[PBE] NbPdSi (Pnma), (001) surface, 11.2 Å film: ⟨dNN⟩ = 2.527 Å, extent of the slab's atomic coordinates along the surface normal = 9.671 Å, shortest interatomic contact = 2.429 Å
[PBEsol] NiSi2 (P-3m1), (11-20) surface, 4.3 Å film (remark: doubtful): density of states within about 0.2 eV of the Fermi energy = 0.394 states/eV per atom
[HSE06@PBE] WMo3S8 (Cm), sheet, 1 layer: calculated band gap = 2.28 eV
[r2SCAN] Ge (Ia-3), (110) surface, 9.8 Å film, hydrogen-capped: ionisation energy = 4.40 eV
[PBE] VMgAs₂ (P6₃/mmc), Ag-for-Mg substitution (Ag_Mg), 1 in 8: a-axis length = 3.527 Å, c = 13.61 Å, ⟨dNN⟩ (dopant site, 6-fold coordination) = 2.799 Å, atomic volume change ΔΩ/Ω0 = 0.531 %
[r2SCAN] Mg₄CaSr (P6₃mc), (101̄0) face, 16.5 Å film: work function = 3.01 eV
[HSE06@PBE] B₂NP (R3m): calculated band gap = 0.98 eV
[PBEsol] SrCsBr₂Cl (Pm): compression modulus = 17 GPa
[LAK] Bi₂MnTe₄ (R3̄m): maximum local spin moment = 4.343 μB; vs expt.: ordered moment = 4.04 μB (for Mn, 10 K, neutron powder diffraction)
[PBEsol] GaInCu₂Se₄ (I4̄), Cd-for-Cu substitution (Cd_Cu) (site 1 of 2), 1 in 8: a-axis length = 5.729 Å, c = 11.47 Å, ⟨dNN⟩ (dopant site, 4-fold coordination) = 2.633 Å, atomic volume change ΔΩ/Ω0 = 3.073 %
[RPBE] indium(III) antimonide, (110) face, 11.4 Å film: electron affinity = 3.59 eV; vs expt.: electron affinity = 4.59 eV (single crystal, (110) face, photoelectric threshold minus gap)
[PBE] MoWS₄, neutral antisite Mo on the W sublattice (Mo_W) in a sheet, 36-atom cell: electron affinity = 4.19 eV
[PBEsol] ThCr2Si2-type BaRu2As2 (I4/mmm) (remark: doubtful: it includes the strain energy of another functional's geometry): E_form = -0.66 eV atom⁻¹
[PBEsol+D3(BJ)] Cd2Sb2O7 (Fd-3m), neutral Sb vacancy, 44-atom cell: net spin magnetic moment per cell = 5 μB, maximum local spin moment = 0.882 μB
[HSE06@PBE] In2AlSb3 (P3m1), (11-20) surface, 6.8 Å film: electron affinity = 4.41 eV
[PBE+D3(BJ)] Sn₄S₅Se₃ (Pm), atomically thin sheet, 1 layer: calculated band gap = 0.96 eV; vs expt.: bulk SnS1.25Se0.75 (alloy, P-3m1): optical gap = 1.71 eV (300 K, piezoreflectance)